Calculated properties

At the r²SCAN+rVV10 level, monoclinic TiAgP$_{2}$S$_{6}$ (C2) (remark: the magnetic order is undecided) shows a net spin moment of 0.1 μB/atom. At the DFT-HSE06 level, monoclinic NbGa$_{5}$La$_{3}$O$_{14}$ (C2) shows a theoretical minimum direct energy gap of 1.94 eV. At the DFT-r2SCAN level, monoclinic ordered BeGe$_{0.5}$Si$_{0.5}$N$_{2}$ (Pc) shows a theoretical band gap E$_{g}$ of 5.2 eV. According to the study of doping limits (r²SCAN, against HSE06's band edges), CuZn2AlSi2O8 (R3) has an n-type doping limit below the conduction band minimum of 1.72 eV. At the DFT-r2SCAN level, Ba2Ge4MoSi3O18 (Pm) shows a ρ$_{calc}$ of 4.44 g/cc and a cohesive energy of 5.65 eV atom⁻¹. According to DFT-r2SCAN, the (31$\bar{4}$) facet of monoclinic CoLaSi$_{3}$ (C2/m) (no spin) has a surface energy σ of 1.2 J m⁻². At the r²SCAN+rVV10 level, triclinic PtGe$_{2}$Si$_{3}$As$_{2}$ (P$\bar{1}$) shows a volume of 19 Å^3/atom. According to DFT-r2SCAN, orthorhombic CdHgOSe (Pca2$_{1}$) has a volume of 21 Å^3/atom. According to DFT-r2SCAN, Li2ZnMn3O8 (P213) has a modulus of rigidity of 71 GPa and an elastic modulus (E) of 183 GPa. At the DFT-r2SCAN level, orthorhombic Al$_{2}$BeO$_{4}$ (Pnma) shows a volume of 8 Å^3/atom. As measured, it has a volume of 8.14 Å³/atom (diffraction). According to r²SCAN+rVV10, trigonal BiYAsI$_{3}$ (P3) has a ρ$_{calc}$ of 5.05 g/cc, an E$_{compound}$ − E$_{competing}$ phases of 67 meV per atom and a cohesive energy of 3.42 eV atom⁻¹. According to DFT-r2SCAN, Pd5In2Ge (Pbam) (slab: large) (remark: −0.47 eV on another face) has an adsorption energy E$_{ads}$ of H at the r2SCAN level of -0.19 eV. According to r²SCAN+U, triclinic TaAuCu$_{15}$Gd$_{7}$O$_{32}$ (P1) (remark: the magnetic order is undecided) has a net spin moment of 0.8 μB/atom. According to DFT-r2SCAN, the (210) facet of half-Heusler PtScSb has a surface energy σ of 1.5 J m⁻². At the DFT-r2SCAN level, triclinic AgSr$_{4}$O$_{6}$ (P$\bar{1}$) shows a surface oxygen vacancy formation energy of 1.26 eV. At the G₀W₀@r²SCAN level, K3V2AsO8 (P1) shows a lowest direct QP gap from one-shot GW starting from r2SCAN of 5.15 eV and a minimum direct gap minus fundamental gap from G0W0 on top of r2SCAN of 0.11 eV. At the DFT-r2SCAN level, cubic Zn$_{4}$TeO$_{7}$ (F$\bar{4}$3m) shows a bulk elastic modulus of 145 GPa. At the DFT-r2SCAN level, hexagonal Al$_{3}$MnZrY (P6$_{3}$mc) shows a mean E$_{vac}$ for a set of vacancies of 2.10 eV. At the DFT-HSE06 level, Ti16Ge8O47Te (P1) (no spin) shows a volume of 20 Å^3/atom. According to DFT-r2SCAN, the (110) facet of tetragonal Pd$_{15}$MnS$_{16}$ (I$\bar{4}$) has an electron work function of 5.3 eV. According to a learned potential, on slabs that it relaxed and DFT didn't, hexagonal IrMg (P6$_{3}$/mmc) (face: (0 0 1)) has a Wulff-averaged surface energy from slabs optimized by a machine learning interatomic potential without DFT relaxation of 1.70 J m⁻², a fractional contribution of the dominant facet family to the Wulff surface area, using MLFF-relaxed rather than DFT-relaxed slabs of 25 %, an equilibrium crystal shape (ECS) flatness (slabs relaxed by ML potential, not DFT) of 1.12, a Wulff shape elongation (MLIP-relaxed slabs, no DFT relaxation) of 1, an ECS sphericity from MLFF-relaxed slabs without DFT relaxation of 0.97 and a Wulff area fraction of {001} from slabs relaxed with a machine-learned potential and not with DFT of 16 %. At the DFT-r2SCAN level, monoclinic Al$_{4}$Be$_{15}$O$_{21}$ (Cm) shows a ρ$_{calc}$ of 3.25 g/cc, an E$_{compound}$ − E$_{competing}$ phases of 53 meV per atom and a cohesive energy of 6.29 eV atom⁻¹. At the DFT-r2SCAN level, tetragonal MgRb$_{2}$Br$_{2}$Cl$_{2}$ (I4/mmm) shows a volume of 33 Å^3/atom. According to DD-RSH-CAM with spin-orbit coupling, monoclinic GaZnMgS$_{3}$Cl (Pc) has a theoretical band gap E$_{g}$ of 3.7 eV. At the band alignment (HSE06, as a correction to r²SCAN+rVV10) level, the (110) facet of chalcopyrite AlLiTe$_{2}$ (against: water) shows a band-edge margin for hydrogen production at pH 7 with the HSE06 hybrid functional of 0.86 eV, an E(O₂/H₂O) − E$_{V}$ (HSE06, pH 7) of 0.85 eV and a lower of the HER and OER driving forces at pH 7 for the most stable facet (HSE06) of 0.85 eV. According to r²SCAN+rVV10, rhombohedral Rb$_{4}$BP$_{2}$ (R$\bar{3}$m) (remark: the magnetic order is undecided) has a net spin moment of 0.1 μB/atom. At the DFT-r2SCAN level, orthorhombic AlFe (Imma) shows a largest atom-resolved magnetic moment of 2.38 μ_B, a saturation magnetisation μ_0M_s of 0.00 T, a Fermi-level spin polarization magnitude of 0.00 % and an energetic preference for ferromagnetism over the lowest-lying alternative ordering of -44 meV per magnetic atom. Experimentally, AlFe (Pm-3m) has an ordered moment of 0 μB (for Fe). At the DFT-r2SCAN level, the (110) facet of tetragonal Ga$_{2}$CoZr (I4mm) shows an adsorption energy E$_{ads}$ of H at the r2SCAN level of -0.80 eV, an adsorption energy E$_{ads}$ of N at the r2SCAN level of -0.78 eV and a hydrogen adsorption energy minus nitrogen adsorption energy with the r2SCAN meta-GGA functional of -0.02 eV. At the r²SCAN+rVV10 level, rhombohedral W$_{3}$Te$_{3}$Se (R$\bar{3}$) shows a ρ$_{calc}$ of 9.65 g/cc, an E$_{compound}$ − E$_{competing}$ phases of 79 meV per atom, a cohesive energy of 5.18 eV atom⁻¹ and a total DOS at the Fermi energy of 0.44 per eV per atom. At the a hydrogen-like model (on r²SCAN's band mass) level, O vacancy in HgIn3Ge3SbO14 (R-3m) (remark: a hydrogen-like estimate) shows a donor level below the CBM (HSE06) of 0.00 eV and an energy distance from the anion vacancy's deepest charge transition level to the closer band edge with the HSE06 hybrid functional of 0.02 eV. At the DFT-r2SCAN level, hexagonal AlW$_{2}$Hf$_{2}$C$_{3}$ (P6$_{3}$/mmc) shows a heat of formation of -0.5 eV atom⁻¹. At the DFT-r2SCAN level, the (010) facet of orthorhombic Zr$_{2}$Sc$_{6}$KN$_{9}$ (Cmmm) (remark: may be polar) shows a surface energy σ of 1.1 J m⁻².